Calculated properties

GGA-PBEsol run on NiCuBC (space group Amm2) finished: volume = 8.3 Å^3/atom
PET-OMAD-S (machine-learned potential) run on ordered Ge0.9375Si0.0625 (space group P3m1), biaxially strained by +1.2% in the (0001) plane finished: volume = 23.0 Å^3/atom
PET-OMat-S (machine-learned potential) run on BaSrCoNiO5 (space group Pmmm), under 4 GPa pressure finished: volume = 13.0 Å^3/atom
PBE+D3(BJ) run on Zr2SSe2Te (space group Cm) finished: volume = 24.9 Å^3/atom
PET-OMat-S (machine-learned potential) run on Li3V3NbO8 (space group C2/m), biaxially strained by -1.5% in the (001) plane finished: volume = 10.4 Å^3/atom
LDA run on NiSn (space group Pnma), ε_[001] = -2.25%, uniaxial finished: volume = 15.7 Å^3/atom [lab value: unstrained NiSn (P63/mmc): volume = 18.18 Å³/atom (diffraction)]
CHGNet 0.3.0 (machine-learned potential) run on Ti3Co3Si2Ge (space group P-6), biaxially strained by -2% in the (0001) plane finished: volume = 13.2 Å^3/atom
r2SCAN+rVV10 run on W2S3Se (space group P-3m1) finished: volume = 18.7 Å^3/atom